Computed values

crystal & space group & system & experiment & method & remark & result \\
\hline
Lu2InGaO6 & P-6m2 & - & - & PBEsol & doubtful & heat of formation -2.79 eV per atom \\
Pt3Zn3Al2 & R3m & - & - & PBEsol & - & heat of formation -0.44 eV per atom \\
trigonal MgSc$_{2}$HfO$_{6}$ & P$\bar{3}$m1 & keeping the MgAl$_{2}$HfO$_{6}$ lattice & - & r2SCAN & - & hole effective mass (harmonic mean over directions) 3.947 m_e \\
trigonal SnPtS$_{4}$ & P3m1 & - & - & PBE+D3(BJ) & - & heat of formation -0.48 eV per atom \\
tetragonal ScTa & P4/mmm & - & - & PBEsol & - & density of states within about 0.2 eV of the Fermi energy 1.183 states/eV per atom; ⟨v$_{F}$⟩ 3.483 10⁵ m/s \\
tetragonal Cs$_{2}$ZrF$_{4}$Br$_{2}$ & P4/mmm & - & - & PBE & - & N(E$_{F}$) 0.431 states/eV per atom; elastic modulus C$_{11}$ 56.51 GPa; elastic modulus C$_{12}$ 13.75 GPa; elastic modulus C$_{13}$ 2.25 GPa; elastic modulus C$_{33}$ 14.38 GPa; elastic modulus C$_{44}$ 2.32 GPa \\
tetragonal WRuAl$_{3}$ & I4mm & - & - & PET-OMat-S (machine-learned potential) & without LO-TO splitting & highest phonon wavenumber at q = 0 (without LO–TO splitting) 399 cm-1 \\
tetragonal NbNiAl$_{2}$ & I4/mmm & - & - & r2SCAN & - & heat of formation -0.18 eV per atom \\
trigonal ScGa$_{3}$Al$_{2}$N$_{6}$ & P3m1 & - & - & PBE & - & hole effective mass (harmonic mean over directions) 0.720 m_e \\
tetragonal BaZrO$_{3}$ & I4/mcm & - & BaZrO3 (cubic perovskite, Pm-3m): band gap = 5.3 eV & PBEsol & - & calculated bandgap energy 3.25 eV \\
trigonal Se & P3$_{2}$21 & - & volume = 27.10 Å³/atom (diffraction) & r2SCAN+rVV10 & - & atomic volume 26.8 Å3/atom \\
cubic Li$_{2}$AgIn & F$\bar{4}$3m & - & volume = 17.74 Å³/atom (diffraction) & PET-MAD-S 1.6 (machine-learned potential) & - & atomic volume 17.5 Å3/atom \\
orthorhombic Ba$_{2}$TiSnO$_{6}$ & Pmm2 & P = 3 GPa & - & revPBE & doubtful & hole effective mass (harmonic mean over directions) 1.134 m_e \\
monoclinic Cs$_{2}$O$_{6}$IBr & Cm & -3% (001) biaxial strain & - & PBE0@PBE & - & calculated bandgap energy 4.93 eV \\
PbTe & Cmcm & - & PbTe (Fm-3m): density = 8.16 g/cm³ (given as specific gravity) & PBEsol & - & ρ$_{calc}$ 8.183 g cm⁻³; mean nearest-neighbour distance 3.239 angstrom; unit-cell edge length a 4.498 angstrom; b-axis length 7.744 angstrom; c-axis length 7.801 angstrom; minimum pair distance r$_{min}$ around Pb sites 3.239 angstrom \\
Ta2Nb4S15 & Cm & - & - & SevenNet-l3i5 (machine-learned potential) & - & incompressibility 37 GPa \\
Ga2PBr & R3m & on the lattice of Ga2PCl & - & PBE0@PBE & - & calculated direct gap E$_{g}$,dir 2.410 eV \\
orthorhombic Mn$_{2}$Fe$_{3}$Co$_{3}$ & Pmm2 & - & - & PBEsol & doubtful & atomic volume 10.0 Å3/atom \\
monoclinic Cr$_{3}$Ru$_{3}$P$_{2}$ & Pm & - & - & PBEsol & - & unit-cell edge length a 4.840 angstrom; b-axis length 2.814 angstrom; c-axis length 7.287 angstrom; ρ$_{calc}$ 8.719 g cm⁻³; mean nearest-neighbour distance 2.329 angstrom; conventional unit-cell parameter β 90.48 degrees \\
Al2PSb & R3m & -1% biaxial strain in the (0001) plane & - & PET-OMat-S (machine-learned potential) & - & minimum optical phonon frequency ω$_{min}$ at the Γ point (imaginary modes negative) 68.94 cm-1 \\
trigonal NbMoN$_{2}$ & P$\bar{3}$m1 & +1% (0001) biaxial strain & - & PBEsol & - & density of states within about 0.2 eV of the Fermi energy 0.391 states/eV per atom; ⟨v$_{F}$⟩ 5.950 10⁵ m/s; strain energy 4.087 meV/atom; average in-plane stress (tensile positive) 6.799 GPa \\
tetragonal TiCoCu$_{2}$ & P4mm & +1.5% (001) biaxial strain & - & PBEsol & - & ε$_{zz}$ (z normal to the (001) plane) -1.154 % \\
trigonal Nb$_{2}$W$_{2}$SSe$_{7}$ & P3m1 & - & - & GFN1-xTB (tight binding) & without LO-TO splitting & highest phonon wavenumber at q = 0 (without LO–TO splitting) 411 cm-1 \\
CdHg3STe3 & Pmm2 & +1.5% uniaxial strain along [100] & - & Stillinger-Weber (force field) & - & atomic volume 31.5 Å3/atom \\
monoclinic LiAgCO$_{3}$ & Pm & - & - & r2SCAN & doubtful: it includes the strain energy of another functional's geometry & heat of formation -1.37 eV per atom \\
monoclinic WGeSi & C2/m & -1.2% (010) biaxial strain & - & r2SCAN & - & density of states within about 0.4 eV of the Fermi energy 0.143 states/eV per atom; strain energy 6.486 meV/atom; average in-plane stress (tensile positive) -6.046 GPa \\
tetragonal In$_{2}$CO & P4/mmm & +2% (001) biaxial strain & - & PBEsol & - & density of states within about 0.2 eV of the Fermi energy 0.163 states/eV per atom; ⟨v$_{F}$⟩ 7.492 10⁵ m/s \\
monoclinic CdSiSe$_{3}$ & Cm & P = 1.5 GPa & - & rVV10 & - & calculated bandgap energy 0.16 eV \\
orthorhombic Cd$_{2}$MgS$_{2}$Se & Imm2 & - & - & PBE & - & electron effective mass 0.16 m_e \\
rhombohedral HfTa$_{2}$NbC$_{4}$ & R3m & - & - & LDA & - & atomic volume 11.0 Å3/atom \\
tetragonal CuSnO$_{2}$ & P4/nmm & - & - & MACE-MPA-0 (machine-learned potential) & - & heat of formation -1.01 eV per atom \\
orthorhombic MoO$_{3}$ & Pna2$_{1}$ & +2.25% [001]/[010] shear strain & - & RPBE & - & electron effective mass 0.45 m_e \\